Simulation summary

* W (Im-3m): optB86b-vdW shear modulus of a randomly oriented polycrystal 153 GPa, isotropic Young's modulus 396 GPa, ν (polycrystalline) 0.293, elastic stiffness c11 536 GPa, elastic stiffness c12 210 GPa, elastic stiffness c13 210 GPa; vs measured: shear modulus = 158 GPa, Young's modulus = 387 GPa (bcc alpha-W, surface Brillouin spectroscopy), Poisson's ratio = 0.28 (bcc), C11 = 501 GPa (bcc, single crystal, 298 K), C12 = 204.5 GPa (single crystal, 300 K, adiabatic)
* cubic BaZrO3 (Pm-3m): r2SCAN0 shear modulus of a randomly oriented polycrystal 107 GPa, isotropic Young's modulus 267 GPa, ν (polycrystalline) 0.244, elastic stiffness c11 338 GPa, elastic stiffness c12 91.4 GPa, elastic stiffness c13 91.4 GPa; vs measured: shear modulus = 103 GPa (cubic perovskite), Young's modulus = 240.5 GPa (polycrystal, 96% dense, 298 K), Poisson's ratio = 0.31